Formula, Space group, System, Functional, Result, measured
LiAl2VN4, Pmn21, -, a switching path (energies and Berry phases in r2SCAN), intrinsic coercive field 31.2 MV/cm, -
BaSr3Cu2O6, Pmm2, -, r2SCAN meta-GGA, largest atom-resolved magnetic moment 0.45 μB; net magnetization 0.00 T; energy of the lowest non-ferromagnetic order relative to the ferromagnetic state -68 meV per magnetic atom, -
Cu2ZnGeTe4, No. 7, "temperature: 600, bands: hse06, carriers: holes, doping: 19", perturbation theory (r2SCAN), electronic contribution to the dielectric constant as entered in AMSET 13.3, -
ZnGaO(PO4), Pnnm, -, r2SCAN meta-GGA, formation energy per atom -2.10 eV atom⁻¹, -
WSb2O6, No. 7, -, HSE06 hybrid DFT, magnetic moment 0.00 Bohr magnetons per atom, -
Rb2SnTe4, No. 12, -, r2SCAN meta-GGA, electronic part of the relative permittivity at the r²SCAN level 6.48, -
LuV(BO3)2, No. 148, "temperature: 300, grain: 50", HSE06 hybrid DFT, four-phonon scattering rate normalized to the total rate for heat-carrying phonons at 300 K (BTE at the HSE06 level) 3.8 %; HSE06 BTE mean free path Λ_50 at 50% thermal conductivity accumulation at 300 K 78.4 nm; fraction of bulk lattice thermal conductivity retained at a grain size of 50 nm at 300 K (HSE06) 46 %, -
Cu2AuTaTe4, P-42m, temperature: 300, r2SCAN meta-GGA, phonon thermal conductivity along the c axis at 300 K from r2SCAN Boltzmann transport calculations 2.62 W/(m·K), -
BaGa4, No. 139, -, optB86b-vdW, average volume per atom 22.5 Å^3/atom, volume = 22.48 Å³/atom (diffraction)
LiCuO2, No. 12, -, r2SCAN+U, average volume per atom 9.3 Å^3/atom, -
La8Mg2P3S6, No. 166, -, "r2SCAN+rVV10, from the optical spectrum", free-carrier plasma frequency ω_p 3.44 eV, -
Li3ScTi4Co2Ni3Ge5, No. 1, -, "Boltzmann transport at a constant relaxation time (r2SCAN's bands fitted to HSE06's, with spin-orbit coupling)", "m*_cond (p = 10²¹ cm⁻³, T = 600 K) 1.73 m_e; CRTA Seebeck coefficient α at a p-type doping level of 10²¹ cm⁻³ and 600 K 182 μV/K; n-type Fermi surface complexity factor N_v*K* (10²¹ cm⁻³, 600 K) 1.5", -
MgBe3Se4, No. 121, -, DD-RSH-CAM with spin-orbit coupling, theoretical E_g^dir − E_g (DD-RSH-CAM) 0.00 eV, -
SrAlSn, P3m1, -, DFT-LDA, ρ_calc 4.75 g/cm³; formation energy with respect to competing phases 29 meV atom⁻¹; electronic density of states at the Fermi level N(E_F) 0.28 per eV per atom, -
B1 scandium(III) nitride, -, -, "AMSET without the carriers' screening of phonons (r2SCAN's bands fitted to HSE06's, with spin-orbit coupling)", "AMSET-calculated electron mobility μ_e at 900 K 47 cm²/(V s); peak n-type thermoelectric power factor S²σ at 900 K from AMSET 24.6 μW/(cm K²); thermoelectric power from AMSET for 10¹⁹ electrons/cm³ at 900 K -361 μV/K; maximum figure of merit zT under electron doping at 900 K using an assumed lattice thermal conductivity 1.05; electron drift mobility along the second-best axis at T = 900 K from AMSET 47 cm²/(V s); 1/τ_POP (electrons, pure crystal, 900 K) 130.8 per ps", -
HfTi2B6, No. 166, element: Hf, "r2SCAN+rVV10, harmonic", "min. optical phonon freq. at Γ (DFT-r2SCAN, neg. if imag.) 244 cm⁻¹; ω_max(Γ) (r2SCAN, no LO-TO splitting) 886 cm⁻¹; softest cell-doubling zone-boundary phonon in r2SCAN (imaginary frequencies given as negative) 155 cm⁻¹; largest imaginary phonon frequency (r2SCAN, given as negative, 0 if none) 0 cm⁻¹; upper limit of the r2SCAN phonon spectrum 900 cm⁻¹; mean vibrational frequency from the r²SCAN functional 529 cm⁻¹", -